Measurements on NbRu (P4/mmm) find a = 3.106 Å (β' martensite, tetragonal, intermediate-temperature phase). At the DFT-r2SCAN level, tetragonal NbRu shows a cell length a of 3.048 Å, a unit-cell edge length c of 3.398 Å, a mass density of 10.21 g cm⁻³, an average nearest-neighbour interatomic distance of 2.744 Å and an average distance from Ru to its 14 nearest neighbors of 2.924 Å.

At the DFT-r2SCAN level, KInS2 (C2) shows a cell length a of 12.28 Å, a lattice constant b of 7.304 Å, a unit-cell edge length c of 6.588 Å, a mass density of 2.590 g cm⁻³, an average nearest-neighbour interatomic distance of 2.636 Å and an angle between the a and c axes of the conventional cell of 108.9 degrees.

At the HSE06+D3 level, a sheet of LaFI₂ (2L, θ = 180°, I atop F) shows a cell length a of 4.288 Å, an average nearest-neighbour interatomic distance of 2.899 Å, a vertical distance between the top and bottom atoms of 12.45 Å and a centre-to-centre interlayer spacing of 8.013 Å.

Measurements on PdAl (Pm-3m) find a = 3.053 Å (B2, high-temperature phase, 560-700 C) and a density of 7.812 g/cm³ (cubic, phase stable above 1128 K, X-ray). According to DFT-r2SCAN, B2 PdAl (Pm-3m, #221) has a cell length a of 3.052 Å, a mass density of 7.792 g cm⁻³, an average nearest-neighbour interatomic distance of 2.643 Å and an average distance from Al to its 8 nearest neighbors of 2.643 Å.

At the DFT-PBEsol level, CaBi₂O₄ (C2/m, #12) shows a cell length a of 11.22 Å, a lattice constant b of 3.503 Å, a unit-cell edge length c of 6.573 Å, a mass density of 7.235 g cm⁻³, an average nearest-neighbour interatomic distance of 2.207 Å and an angle between the a and c axes of the conventional cell of 111.9 degrees.

At the DFT-r2SCAN level, W₂Ag₂CuAl₃ (P4mm, #99) shows a cell length a of 3.800 Å, a unit-cell edge length c of 8.391 Å, a mass density of 9.974 g cm⁻³, an average nearest-neighbour interatomic distance of 2.687 Å and an average distance from W to its 12 nearest neighbors of 2.784 Å.

At the DFT-r2SCAN level, Cd₄Ag (I4/m, #87) (remark: doubtful) shows a cell length a of 6.924 Å and a unit-cell edge length c of 4.248 Å.

At the DFT-r2SCAN level, CoNi₃Ge₂ (P4mm, #99) shows a cell length a of 3.451 Å, a unit-cell edge length c of 6.014 Å, a mass density of 8.818 g cm⁻³, an average nearest-neighbour interatomic distance of 2.311 Å and an average distance from Co to its 9 nearest neighbors of 2.577 Å.

Experiment gives PNCl2 (phase not stated) a density of 2.18 g/cm³ (293 K). At the HSE06+D3 level, phosphonitrile chloride (Cmc2₁, #36) shows a cell length a of 11.68 Å, a lattice constant b of 6.740 Å, a unit-cell edge length c of 4.918 Å, a mass density of 1.988 g cm⁻³, an average nearest-neighbour interatomic distance of 1.778 Å and a mean nearest-neighbour (NN) separation for chlorine of 1.997 Å.

According to DFT-PBEsol, TiW₂Mn (P4/nmm, #129) has a cell length a of 4.319 Å, a unit-cell edge length c of 6.124 Å, a mass density of 13.68 g cm⁻³, an average nearest-neighbour interatomic distance of 2.618 Å and an average distance from Mn to its 8 nearest neighbors of 2.604 Å.

When BaBiO3 (C2/m) is measured, a = 4.354 Å (perovskite, pseudo-cubic cell parameter of monoclinic crystal, powder x-ray diffraction, on the paper's own axes). When BaBiO3 (orthorhombic) is measured, the density is 7.88 g/cm³. According to DFT-HSE06, monoclinic BaBiO3 (C2/m) has a cell length a of 10.61 Å, a lattice constant b of 6.138 Å, a unit-cell edge length c of 6.185 Å, a mass density of 7.968 g cm⁻³, an average nearest-neighbour interatomic distance of 2.246 Å and an angle between the a and c axes of the conventional cell of 125.3 degrees.

At the DFT-r2SCAN level, AgCu6In (P-6m2) shows a cell length a of 5.368 Å, a unit-cell edge length c of 4.303 Å, a mass density of 9.338 g cm⁻³, an average nearest-neighbour interatomic distance of 2.583 Å and an average distance from Cu to its 12 nearest neighbors of 2.661 Å.

In experiments on PrFeSi2 (Cmcm), a = 4.103, b = 17.04, c = 4.016 Å (diffraction, on the paper's own axes). At the DFT-PBEsol level, PrFeSi₂ (Cmcm, #63) shows a cell length a of 4.007 Å, a lattice constant b of 16.39 Å, a unit-cell edge length c of 3.992 Å, a mass density of 6.409 g cm⁻³, an average nearest-neighbour interatomic distance of 2.472 Å and an average distance from Si to its 3 nearest neighbors of 2.313 Å.

Measurements on WGe2 (I4/mmm) find a = 3.32, c = 8.192 Å (powder, diffraction) and a density of 12.1 g/cm³ (MoSi2 type, X-ray density, Ge-rich limit of homogeneity range, X-ray powder diffraction). According to DFT-r2SCAN, tungsten digermanide (I4/mmm, #139) has a cell length a of 3.324 Å, a unit-cell edge length c of 8.181 Å, a mass density of 12.09 g cm⁻³, an average nearest-neighbour interatomic distance of 2.671 Å and an average distance from W to its 10 nearest neighbors of 2.712 Å.

According to DFT-r2SCAN, Ti2In2N (R-3m) has a cell length a of 3.128 Å, a unit-cell edge length c of 29.18 Å, a mass density of 6.840 g cm⁻³, an average nearest-neighbour interatomic distance of 2.401 Å and an average distance from In to its 10 nearest neighbors of 3.050 Å.

At the DFT-r2SCAN level, MoTeSeF (P2/m) (1 + 1 superlattice) shows a cell length a of 5.869 Å, a lattice constant b of 3.392 Å, a unit-cell edge length c of 7.555 Å and an angle between the a and c axes of the conventional cell of 102.2 degrees.

At the DFT-PBEsol level, YOs₂ (Fd-3m, #227) shows a cell length a of 7.500 Å, a mass density of 14.78 g cm⁻³, an average nearest-neighbour interatomic distance of 2.804 Å and an average distance from Y to its 16 nearest neighbors of 3.144 Å.

According to DFT-r2SCAN, Ta₂Al₃ (C2/m, #12) has a cell length a of 9.377 Å, a lattice constant b of 3.676 Å, a unit-cell edge length c of 6.466 Å, a mass density of 8.964 g cm⁻³, an average nearest-neighbour interatomic distance of 2.728 Å and an angle between the a and c axes of the conventional cell of 132.6 degrees.

According to DFT-r2SCAN, Hf₂Ni₃CuGa₂ (P3m1, #156) has a cell length a of 4.070 Å, a unit-cell edge length c of 7.957 Å, a mass density of 10.71 g cm⁻³, an average nearest-neighbour interatomic distance of 2.489 Å and an average distance from Hf to its 14 nearest neighbors of 2.854 Å.

Experiment gives Bi4Te2S (R-3m) a = 4.34, c = 40.83 Å (joseite B) and a density of 8.3 g/cm³ (joseite B, natural mineral). According to r2SCAN+D3(BJ), joséite-B (Bi₄Te₂S) has a cell length a of 4.342 Å, a unit-cell edge length c of 42.07 Å, a mass density of 8.145 g cm⁻³, an average nearest-neighbour interatomic distance of 3.025 Å and an average distance from Te to its 3 nearest neighbors of 3.049 Å.

When CoNiSi (Pnma) is measured, a = 4.964 Å (powder, Guinier X-ray diffraction, on the paper's own axes). According to DFT-PBEsol, CoNiSi (Pnma, #62) has a cell length a of 4.916 Å, a lattice constant b of 3.650 Å, a unit-cell edge length c of 6.985 Å, a mass density of 7.723 g cm⁻³, an average nearest-neighbour interatomic distance of 2.284 Å and an average distance from Si to its 10 nearest neighbors of 2.386 Å.

According to DFT-r2SCAN, LiPd2 (Fd-3m) has a cell length a of 7.345 Å, a mass density of 7.368 g cm⁻³, an average nearest-neighbour interatomic distance of 2.746 Å and an average distance from Pd to its 6 nearest neighbors of 2.597 Å.

According to DFT-PBEsol, HfFeIr₂Co₂Ga₂ (P-4m2, #115) has a cell length a of 4.010 Å, a unit-cell edge length c of 6.646 Å, a mass density of 13.61 g cm⁻³, an average nearest-neighbour interatomic distance of 2.550 Å and an average distance from Ga to its 12 nearest neighbors of 2.683 Å.

At the DFT-HSE06 level, GeSi₃ (I-42d, #122) shows a cell length a of 5.487 Å, a unit-cell edge length c of 10.98 Å, a mass density of 3.154 g cm⁻³, an average nearest-neighbour interatomic distance of 2.365 Å and an average distance from Ge to its 4 nearest neighbors of 2.400 Å.